## KSrScSi2O7 [P21/c, #14]
DFT-r2SCAN results
mean atomic volume: 13.1 A^3/atom
lab value: volume 13.09 Å³/atom (diffraction)

## copper manganese sulfide CuMnS2 [Pmma, #51]
DFT-r2SCAN results
mean atomic volume: 17.4 A^3/atom

## zinc-blende Sn0.5Ge0.5
DFT-r2SCAN results
mean atomic volume: 28.8 A^3/atom

## lanthanum ruthenium iridium boride La2Ru2Ir3B4 [Fmmm, #69]
DFT-r2SCAN results
mean atomic volume: 14.4 A^3/atom

## magnesium iron fluoride MgFeF6 [P-1, #2]
r2SCAN+U results
mean atomic volume: 12.0 A^3/atom

## intermetallic Nb4Ru5In [P4/mmm, #123]
DFT-r2SCAN results
mean atomic volume: 16.0 A^3/atom

## intermetallic Ta2Pt9Ag [P4/mmm, #123]
DFT-r2SCAN results
mean atomic volume: 15.7 A^3/atom

## lanthanum iridium platinum telluride La8Ir3PtTe4 [R-3m, #166]
r2SCAN+rVV10 results
mean atomic volume: 30.1 A^3/atom

## Ag3IrF7 [Cm]
DFT-r2SCAN results
mean atomic volume: 14.5 A^3/atom

## intermetallic Hf3RhIr2 [P4/mmm, #123]
DFT-r2SCAN results
mean atomic volume: 17.3 A^3/atom

## Y3NS2 [P-3m1, #164]
DFT-r2SCAN results
mean atomic volume: 18.8 A^3/atom

## Sc4RhZn [F-43m]
DFT-r2SCAN results
mean atomic volume: 20.2 A^3/atom

## Ba2EuWO6 [R-3]
DFT-r2SCAN results
mean atomic volume: 15.6 A^3/atom

## SrCo3O6 [C2/m]
r2SCAN+U results
mean atomic volume: 11.9 A^3/atom

## intermetallic BaLaAl [Cmcm, #63]
DFT-r2SCAN results
mean atomic volume: 42.0 A^3/atom

## LaAgSi [P63mc]
DFT-r2SCAN results
mean atomic volume: 23.7 A^3/atom

## intermetallic V5WAl2 [P-4m2, #115]
DFT-r2SCAN results
mean atomic volume: 14.0 A^3/atom

## TlSr2Cu2AmO7 [Pmm2, #25]
DFT-r2SCAN results
mean atomic volume: 13.6 A^3/atom

## intermetallic LaMg14Ni [Amm2, #38]
DFT-r2SCAN results
mean atomic volume: 22.9 A^3/atom

## ytterbium manganese rhodium germanide YbMnRhGe2 [I-4m2, #119]
DFT-r2SCAN results
mean atomic volume: 17.5 A^3/atom

## actinium aluminum silicide Ac2Al3Si [Pmm2, #25]
DFT-r2SCAN results
mean atomic volume: 26.6 A^3/atom

## K2NiF4-type SrLaCoO4 [I4mm, #107]
r2SCAN+U results
mean atomic volume: 12.7 A^3/atom

## Li4CaIn8 [I4/mmm]
DFT-r2SCAN results
mean atomic volume: 22.1 A^3/atom

## C12H10BiBr3N2 [P-1, #2]
r2SCAN+rVV10 results
mean atomic volume: 12.9 A^3/atom